B3LYP predicts that SnSi7Ge8 [Pmm2] has a calculated maximum bandgap in the neighbourhood of the Fermi energy of 1.432 eV and a calculated occupied-unoccupied gap of 1.432 eV.

As measured, Ba2LaRuO6 (P-1) has an ordered moment of 1.96 μB (powder, for Ru, neutron diffraction). PBE0 gives Ba2LaRuO6 [R-3] (remark: not the ground state) a calculated maximum bandgap in the neighbourhood of the Fermi energy of 3.030 eV, a calculated occupied-unoccupied gap of 3.030 eV and a largest on-site spin moment of 1.911 Bohr magnetons.

In the lab, MgO2 (Pa-3) shows an optical gap of 4.41 eV (nanostructure, UV-Vis absorption). M05-2X predicts that cubic magnesium peroxide has a calculated maximum bandgap in the neighbourhood of the Fermi energy of 10.06 eV and a calculated occupied-unoccupied gap of 10.06 eV.

DFT-HSE06 predicts that a neutral S vacancy defect (VS) (site 2 of 4) in Pb₆MgS₇ [P1̄] (28-atom simulation cell) has a calculated maximum bandgap in the neighbourhood of the Fermi energy of 0.795 eV and a calculated occupied-unoccupied gap of 0.795 eV.

TPSS gives MgGeSn₂O₆ [R3] a calculated maximum bandgap in the neighbourhood of the Fermi energy of 2.058 eV and a calculated occupied-unoccupied gap of 2.058 eV.

When AgAlS2 (I-42d) is measured, the band gap is 3.19 eV (the energy of the direct band-edge exciton, at 300 K, by thermoreflectance spectroscopy, on a single crystal). DFT-HSE06 predicts that a Sc atom occupying an Al lattice site (ScAl) in chalcopyrite silver aluminium sulfide (25% Sc substitution) has a calculated maximum bandgap in the neighbourhood of the Fermi energy of 3.090 eV and a calculated occupied-unoccupied gap of 3.090 eV.

DFT-HSE06 gives a S atom occupying an O lattice site (SO) (3-fold site) in a sheet of MnTeMoO₆ (1/24 substitution) (remark: not the ground state) a calculated maximum bandgap in the neighbourhood of the Fermi energy of 2.171 eV, a calculated occupied-unoccupied gap of 2.171 eV, a net spin magnetisation per cell of 20 Bohr magnetons and a largest on-site spin moment of 4.391 Bohr magnetons.

Measurements on undoped CdAs2 (I4122) find a band gap of 1.0 eV (approximate value, crystalline). DFT-HSE06 gives an Ir atom occupying a Cd lattice site (IrCd) in cadmium diarsenide [I4₁22] (1/8 substitution) a calculated maximum bandgap in the neighbourhood of the Fermi energy of 0.457 eV and a calculated occupied-unoccupied gap of 0.000 eV.

HISS gives a H atom occupying an O lattice site (HO) (site 2 of 3) in beta-K2SO4-type barium orthosilicate (1/16 substitution) a calculated maximum bandgap in the neighbourhood of the Fermi energy of 5.225 eV, a calculated occupied-unoccupied gap of 0.427 eV, a net spin magnetisation per cell of 1 Bohr magnetons and a largest on-site spin moment of 0.059 Bohr magnetons.

DFT-r2SCAN gives SnYF₇ [P2₁] a calculated maximum bandgap in the neighbourhood of the Fermi energy of 5.912 eV and a calculated occupied-unoccupied gap of 5.912 eV.

Experiment gives undoped PdS (P42/m) a band gap of 1.6 eV. B3PW91 predicts that a Ca atom occupying a Pd lattice site (CaPd) (site 3 of 3) in tetragonal palladium sulfide (1/16 substitution) has a calculated maximum bandgap in the neighbourhood of the Fermi energy of 1.272 eV and a calculated occupied-unoccupied gap of 1.272 eV.

DFT-HSE06 predicts that In₅NP₄ [I4̄] has a calculated maximum bandgap in the neighbourhood of the Fermi energy of 0.932 eV and a calculated occupied-unoccupied gap of 0.932 eV.